Compound & Symmetry & Theory & Result & expt. \\
\hline
CoTeO$_{4}$ & I4$_{1}$md, tetragonal & r2SCAN+U+rVV10 & density 6.28 g/cm^3; electronic density of states at the Fermi level N(E$_{F}$) 0.059 per eV per atom & - \\
NaTl$_{2}$InF$_{6}$ & Fm$\bar{3}$m, cubic & HSE06 & calculated direct band gap 5.43 eV & - \\
Ag$_{3}$Sb & Pmma, orthorhombic & r2SCAN & V/N 19.7 Å^3/atom & Ag3Sb (Pmm2): volume = 18.69 Å³/atom (diffraction) \\
KBiO$_{2}$ & C2/c, monoclinic & r2SCAN & density 6.09 g/cm^3; energy relative to competing phases -51 meV per atom; energy of cohesion 3.70 eV atom⁻¹ & - \\
YTa$_{3}$Ir$_{2}$B$_{4}$ & Pmmm, orthorhombic & PBE & density 13.62 g/cm^3; energy relative to competing phases 84 meV per atom; energy of cohesion 7.54 eV atom⁻¹; electronic density of states at the Fermi level N(E$_{F}$) 0.35 per eV per atom & - \\
LiGdAu2P2 & P-3m1 & r2SCAN & V/N 18.5 Å^3/atom & - \\
Th$_{2}$NbVN$_{6}$ & R3, rhombohedral & r2SCAN & formation energy -1.52 eV atom⁻¹ & - \\
BaSrTi$_{2}$O$_{6}$ & Fm$\bar{3}$m, cubic & HSE06 & calculated direct band gap 3.31 eV; density 5.67 g/cm^3; energy relative to competing phases 13 meV per atom & BaSrTi2O6 (alloy, Pm-3m): smallest direct gap = 3.96 eV (film, optical transmittance) \\